formula; symmetry; system; experimental value; functional; remark; result
AlCuF6; No. 148; -; -; r2SCAN; doubtful; direction-averaged hole mass mh (harmonic mean) 5.303 mₑ
Ir2RhSe8; No. 2; -; -; PBEsol; -; electronic density of states near the Fermi level (within about 0.4 eV) 0.357 states/eV per atom
BeCuGaSe3; No. 9; -; -; PBE0; -; calculated direct band gap 2.784 eV
TaW6Mo; No. 123; -; -; rev-vdW-DF2; doubtful: it includes the strain energy of another functional's geometry; enthalpy of formation -0.1 eV atom⁻¹
Zr6FeHg5; No. 71; -; -; HSE06; -; electronic density of states near the Fermi level (within about 0.4 eV) 0.451 states/eV per atom
HfZrSn2O8; No. 6; -; -; SevenNet-l3i5 (machine-learned potential); without LO-TO splitting; highest phonon wavenumber at q = 0 (without LO–TO splitting) 657 cm-1
Pb2Mg2SSe3; No. 99; at 4.5 GPa; -; PBEsol; -; electron effective mass 0.23 mₑ
Cs2RbFeF6; No. 87; opposite spins on successive (101) layers; -; PBEsol; -; "crystal density 4.478 g/cm³; mean distance to the closest neighbouring atom 2.247 Å"
Sn6H16O4P2; P-1; -; -; r²SCAN+D3(BJ); -; electron effective mass 0.56 mₑ
MgLi5; No. 189; -; -; PBEsol; -; volume per atom 20 Å³/atom
In2Ga4Te5Se; Cm; -1.5% biaxial strain in the (010) plane; -; r²SCAN+D3(BJ); -; calculated direct band gap 1.091 eV
TiMnSb; No. 129; -; -; N12; -; volume per atom 16 Å³/atom
Ta2OsIr2NiZn2; P-4m2; -; -; PBEsol; -; "crystal density 16.33 g/cm³; mean distance to the closest neighbouring atom 2.640 Å; length of lattice vector a 4.134 Å; cell parameter along the c axis 6.702 Å; mean Os-site bond distance (CN = 12) 2.758 Å"
ordered ZrS1.5Se0.5; No. 42; at 16 GPa; -; rVV10; -; "length of lattice vector a 5.988 Å; unit-cell edge length b 8.807 Å; cell parameter along the c axis 7.815 Å; crystal density 5.763 g/cm³; mean distance to the closest neighbouring atom 2.496 Å; shortest Se–X distance (X in the first shell) 2.350 Å"
MnFe8Pt2Ni; Pmm2; -; -; PBEsol; doubtful; volume per atom 12 Å³/atom
Si2HCl5; No. 14; at 1.5 GPa; -; rVV10; -; direction-averaged hole mass mh (harmonic mean) 2.243 mₑ
NbC; Immm; -; "NbC (B1, Fm-3m): shear modulus = 188 GPa (300 K); NbC (Fm-3m): Young's modulus = 429 GPa (polycrystal, 300 K, nanoindentation); NbC (fcc, Fm-3m): Poisson's ratio = 0.21"; r2SCAN; -; "electronic density of states near the Fermi level (within about 0.4 eV) 0.355 states/eV per atom; Hill-averaged shear modulus GH 205.7 GPa; Young's modulus (Voigt–Reuss–Hill average) 506.0 GPa; Poisson's ratio (Voigt–Reuss–Hill average) 0.230; speed of sound (longitudinal, polycrystalline) 8.703 km s⁻¹; vt (polycrystal) 5.155 km s⁻¹"
UCo6Ge6; No. 191; uniaxially strained by +0.8% along [11-20]; -; PBEsol; -; volume per atom 13 Å³/atom
Ba2ScBiPb2O9; No. 65; -; -; LDA; -; calculated E_gap 0.9 eV
In5AsAlP7; No. 160; -; -; PET-MAD-S 1.6 (machine-learned potential); -; "Hill-averaged shear modulus GH 27.90 GPa; Young's modulus (Voigt–Reuss–Hill average) 73.24 GPa; elastic tensor component C11 110.0 GPa; elastic tensor component C12 54.00 GPa; elastic tensor component C13 36.94 GPa; elastic tensor component C33 110.9 GPa"
NaS8; Cm; at 1.5 GPa; -; PET-OMAD-S (machine-learned potential); doubtful: it relaxed to a cell whose proportions differ from the given one's by over 8%; volume per atom 22 Å³/atom
NaBe4As3; No. 123; -; -; HSE06; -; volume per atom 16 Å³/atom
Ga4AlAsBi4; Imm2; -; -; r2SCAN; -; electronic density of states near the Fermi level (within about 0.2 eV) 0.043 states/eV per atom
Ti3Ag3Co2; No. 166; -; -; SevenNet-l3i5 (machine-learned potential); -; lowest ω_opt(Γ) (< 0 if imaginary) -136.4 cm-1